DFT results

With PET-OMat-S (machine-learned potential), we obtain for Tl2Al3P3S3 (space group Pmm2) an arithmetic mean of the Voigt and Reuss shear moduli of 19.58 GPa, an E_Hill of 50.40 GPa, a Poisson's ratio from the Hill-averaged bulk and shear moduli of 0.287, a longitudinal wave speed cL in a polycrystal of 3.964 km s⁻¹, an isotropic aggregate VS of 2.167 km s⁻¹ and a Debye temperature derived from elastic moduli of 247.4 K.

With PET-MAD-S 1.6 (machine-learned potential), we obtain for SrPbW2O8 (space group I-4) an arithmetic mean of the Voigt and Reuss shear moduli of 28.49 GPa, an E_Hill of 75.81 GPa, a C11 of 115.1 GPa, a C12 of 68.97 GPa, a C13 of 50.74 GPa and a C33 of 104.0 GPa.

With EAM (force field), we obtain for trigonal Fe3Co2Ni5 (space group P3m1) an arithmetic mean of the Voigt and Reuss shear moduli of 55.07 GPa, an E_Hill of 147.3 GPa, a C11 of 246.5 GPa, a C12 of 149.9 GPa, a C13 of 75.17 GPa and a C33 of 267.2 GPa.

Calculations on Hf6Bi2P (space group P-62m) with MACE-MPA-0 (machine-learned potential) yield an arithmetic mean of the Voigt and Reuss shear moduli of 64.01 GPa, an E_Hill of 165.7 GPa, a C11 of 218.0 GPa, a C12 of 109.0 GPa, a C13 of 99.01 GPa and a C33 of 169.7 GPa.

Calculations on trigonal Cd5HgS3Se3 (space group P3m1) with Stillinger-Weber (force field) yield an arithmetic mean of the Voigt and Reuss shear moduli of 32.98 GPa, an E_Hill of 83.17 GPa, a C11 of 104.5 GPa, a C12 of 37.10 GPa, a C13 of 32.55 GPa and a C33 of 107.9 GPa.

With PET-OMAD-S (machine-learned potential), we obtain for tetragonal Cu2ZnHfS4 (space group P-42m) an arithmetic mean of the Voigt and Reuss shear moduli of 19.24 GPa, an E_Hill of 53.58 GPa, a C11 of 103.3 GPa, a C12 of 78.36 GPa, a C13 of 73.12 GPa and a C33 of 94.06 GPa.

With rev-vdW-DF2, we obtain for trigonal TiPtS2Se2 (space group P-3m1) (at the lattice parameters of TiSnS2Se2) an arithmetic mean of the Voigt and Reuss shear moduli of 14.28 GPa, an E_Hill of 33.62 GPa, a C11 of 101.7 GPa, a C12 of 24.48 GPa, a C13 of 4.42 GPa and a C33 of 4.27 GPa.

With SevenNet-0 (machine-learned potential), we obtain for rhombohedral Sc3VIr4 (space group R-3m) an arithmetic mean of the Voigt and Reuss shear moduli of 26.42 GPa, an E_Hill of 75.49 GPa, a C11 of 220.8 GPa, a C12 of 157.5 GPa, a C13 of 146.8 GPa and a C33 of 247.4 GPa.

With SevenNet-0 (machine-learned potential), we obtain for trigonal RbZnInCl6 (space group P312) an arithmetic mean of the Voigt and Reuss shear moduli of 5.70 GPa, an E_Hill of 15.16 GPa, a C11 of 33.29 GPa, a C12 of 16.50 GPa, a C13 of 9.80 GPa and a C33 of 13.86 GPa.

Calculations on MnCoTiSi2 (space group I-4m2) with PBEsol yield an arithmetic mean of the Voigt and Reuss shear moduli of 66.34 GPa, an E_Hill of 177.3 GPa, a C11 of 241.3 GPa, a C12 of 148.3 GPa, a C13 of 142.5 GPa and a C33 of 274.1 GPa.

With PET-MAD-S 1.6 (machine-learned potential), we obtain for Li2GeF6 (space group R3) an arithmetic mean of the Voigt and Reuss shear moduli of 26.18 GPa, an E_Hill of 64.74 GPa, a C11 of 92.70 GPa, a C12 of 25.27 GPa, a C13 of 18.79 GPa and a C33 of 64.44 GPa.

Calculations on orthorhombic Ce4Pt3Au (space group Pmm2) with PET-OMat-S (machine-learned potential) yield an arithmetic mean of the Voigt and Reuss shear moduli of 21.31 GPa, an E_Hill of 58.98 GPa, a Poisson's ratio from the Hill-averaged bulk and shear moduli of 0.384, a longitudinal wave speed cL in a polycrystal of 3.132 km s⁻¹, an isotropic aggregate VS of 1.360 km s⁻¹ and a Debye temperature derived from elastic moduli of 158.2 K.

Calculations on hexagonal CaLiBi (space group P6_3/mmc) with rev-vdW-DF2 yield an arithmetic mean of the Voigt and Reuss shear moduli of 26.30 GPa, an E_Hill of 62.22 GPa, a C11 of 79.42 GPa, a C12 of 16.19 GPa, a C13 of 18.82 GPa and a C33 of 40.69 GPa.

Calculations on CdV2O6 (space group P-31m) with CHGNet 0.3.0 (machine-learned potential) yield an arithmetic mean of the Voigt and Reuss shear moduli of 28.97 GPa, an E_Hill of 79.42 GPa, a C11 of 172.7 GPa, a C12 of 110.5 GPa, a C13 of 66.39 GPa and a C33 of 123.3 GPa.

With PET-OMAD-S (machine-learned potential), we obtain for Zr4Li (space group C2/m) an arithmetic mean of the Voigt and Reuss shear moduli of 15.66 GPa, an E_Hill of 44.02 GPa, a Poisson's ratio from the Hill-averaged bulk and shear moduli of 0.406, a longitudinal wave speed cL in a polycrystal of 4.051 km s⁻¹, an isotropic aggregate VS of 1.615 km s⁻¹ and a Debye temperature derived from elastic moduli of 198.8 K.

Calculations on tetragonal PdRu8 (space group I4/mmm) with MACE-MPA-0 (machine-learned potential) yield an arithmetic mean of the Voigt and Reuss shear moduli of 175.3 GPa, an E_Hill of 434.6 GPa, a C11 of 511.7 GPa, a C12 of 118.6 GPa, a C13 of 194.3 GPa and a C33 of 466.6 GPa.

Calculations on monoclinic Mn6ZnSn (space group Pm) with MACE-MPA-0 (machine-learned potential) (remark: doubtful) yield an arithmetic mean of the Voigt and Reuss shear moduli of 48.67 GPa, an E_Hill of 122.1 GPa, a Poisson's ratio from the Hill-averaged bulk and shear moduli of 0.255, a longitudinal wave speed cL in a polycrystal of 4.295 km s⁻¹, an isotropic aggregate VS of 2.465 km s⁻¹ and a Debye temperature derived from elastic moduli of 343.9 K.

With PET-OMat-S (machine-learned potential), we obtain for tetragonal CuFe4AlTe8 (space group P-42m) (remark: not the ground state) an arithmetic mean of the Voigt and Reuss shear moduli of 6.64 GPa, an E_Hill of 18.25 GPa, a C11 of 30.45 GPa, a C12 of 21.54 GPa, a C13 of 20.61 GPa and a C33 of 30.11 GPa.

Calculations on orthorhombic Zn6SSe2Te3 (space group Amm2) with PET-MAD-S 1.6+D3(BJ) (machine-learned potential) yield an arithmetic mean of the Voigt and Reuss shear moduli of 27.09 GPa, an E_Hill of 70.18 GPa, a highest Γ-point phonon frequency of the simulation cell of 287.3 1/cm, an E − E(Pmm2 ordering) of 0.548 meV atom⁻¹, a Poisson's ratio from the Hill-averaged bulk and shear moduli of 0.295 and a longitudinal wave speed cL in a polycrystal of 4.135 km s⁻¹.

Calculations on LaIrH6 (space group R-3m) with PET-OMat-S (machine-learned potential) yield an arithmetic mean of the Voigt and Reuss shear moduli of 35.54 GPa, an E_Hill of 90.26 GPa, a C11 of 128.3 GPa, a C12 of 35.44 GPa, a C13 of 37.19 GPa and a C33 of 113.0 GPa.

With MACE-MPA-0 (machine-learned potential), we obtain for BiNi2GaO6 (space group R3) an arithmetic mean of the Voigt and Reuss shear moduli of 76.73 GPa, an E_Hill of 200.9 GPa, a C11 of 290.7 GPa, a C12 of 131.7 GPa, a C13 of 117.9 GPa and a C33 of 264.4 GPa.

With PET-OMAD-S (machine-learned potential), we obtain for hexagonal HfTaAl (space group P6_3/mmc) (at the lattice parameters of TiTaAl) an arithmetic mean of the Voigt and Reuss shear moduli of 81.33 GPa, an E_Hill of 213.7 GPa, a C11 of 318.7 GPa, a C12 of 181.9 GPa, a C13 of 77.50 GPa and a C33 of 410.5 GPa.

With SevenNet-0+D3(BJ) (machine-learned potential), we obtain for orthorhombic LuGaO3 (space group Imma) an arithmetic mean of the Voigt and Reuss shear moduli of 62.81 GPa, an E_Hill of 168.8 GPa, a Poisson's ratio from the Hill-averaged bulk and shear moduli of 0.344, a longitudinal wave speed cL in a polycrystal of 5.435 km s⁻¹, an isotropic aggregate VS of 2.654 km s⁻¹ and a Debye temperature derived from elastic moduli of 400.3 K.

With PBEsol, we obtain for orthorhombic CdNi5 (space group Cmmm) an arithmetic mean of the Voigt and Reuss shear moduli of 75.54 GPa, an E_Hill of 200.0 GPa, a Poisson's ratio from the Hill-averaged bulk and shear moduli of 0.324, a longitudinal wave speed cL in a polycrystal of 5.484 km s⁻¹, an isotropic aggregate VS of 2.801 km s⁻¹ and a Debye temperature derived from elastic moduli of 411.9 K.

Calculations on orthorhombic TiVO4 (space group Pmc2_1) with SevenNet-0 (machine-learned potential) yield an arithmetic mean of the Voigt and Reuss shear moduli of 19.17 GPa, an E_Hill of 52.68 GPa, a Poisson's ratio from the Hill-averaged bulk and shear moduli of 0.374, a longitudinal wave speed cL in a polycrystal of 5.975 km s⁻¹, an isotropic aggregate VS of 2.683 km s⁻¹ and a Debye temperature derived from elastic moduli of 351.0 K.

With PET-OMAD-S (machine-learned potential), we obtain for cubic perovskite BaSnO3 (under an applied pressure of 2 GPa) an arithmetic mean of the Voigt and Reuss shear moduli of 98.67 GPa, an E_Hill of 245.0 GPa, a C11 of 295.5 GPa, a C12 of 89.35 GPa, a C44 of 95.83 GPa and a Poisson's ratio from the Hill-averaged bulk and shear moduli of 0.242. Experiment gives BaSnO3 (Pm-3m) at ambient pressure a Poisson's ratio of 0.22 (ceramic, 298 K, 95% dense, derived from measured E and G). Experiment gives BaSnO3 (cubic, Pm-3m) at ambient pressure a shear modulus of 99.9 GPa (ceramic, 298 K, about 95% dense) and a Young's modulus of 244 GPa (ceramic).

With SevenNet-l3i5 (machine-learned potential), we obtain for tetragonal Ba2LuO3F (space group P4/nmm) an arithmetic mean of the Voigt and Reuss shear moduli of 37.67 GPa, an E_Hill of 97.14 GPa, a C11 of 137.8 GPa, a C12 of 50.19 GPa, a C13 of 50.16 GPa and a C33 of 117.2 GPa.

Calculations on Cd2Hg6S5Te3 (space group P3m1) with PET-MAD-S 1.6 (machine-learned potential) yield an arithmetic mean of the Voigt and Reuss shear moduli of 14.44 GPa, an E_Hill of 39.25 GPa, a C11 of 67.12 GPa, a C12 of 38.49 GPa, a C13 of 31.95 GPa and a C33 of 79.38 GPa.

Calculations on tetragonal Ca4BiSe2Cl (space group I4/mmm) with MACE-MPA-0 (machine-learned potential) yield an arithmetic mean of the Voigt and Reuss shear moduli of 25.18 GPa, an E_Hill of 62.24 GPa, a C11 of 93.25 GPa, a C12 of 17.81 GPa, a C13 of 16.23 GPa and a C33 of 69.82 GPa.

With PBEsol, we obtain for cubic Rb2PdH6 (space group Fm-3m) an arithmetic mean of the Voigt and Reuss shear moduli of 7.32 GPa, an E_Hill of 18.89 GPa, a C11 of 24.67 GPa, a C12 of 10.20 GPa and a C44 of 7.38 GPa.

With MACE-MPA-0 (machine-learned potential), we obtain for MnGe3Te4 (space group R-3m) an arithmetic mean of the Voigt and Reuss shear moduli of 26.92 GPa, an E_Hill of 68.31 GPa, a C11 of 81.01 GPa, a C12 of 26.18 GPa, a C13 of 38.49 GPa and a C33 of 74.87 GPa.

With HSE06, we obtain for hexagonal NbB2 (space group P6_3/mmc) (remark: doubtful) an arithmetic mean of the Voigt and Reuss shear moduli of 243.0 GPa, a C12 of 124.8 GPa, a Poisson's ratio from the Hill-averaged bulk and shear moduli of 0.170, a longitudinal wave speed cL in a polycrystal of 9.689 km s⁻¹, an isotropic aggregate VS of 6.109 km s⁻¹ and a Debye temperature derived from elastic moduli of 937.4 K. In experiments on NbB2 (P6/mmm), the Debye temperature is 846 K (polycrystal, calorimetric, low-temperature specific heat).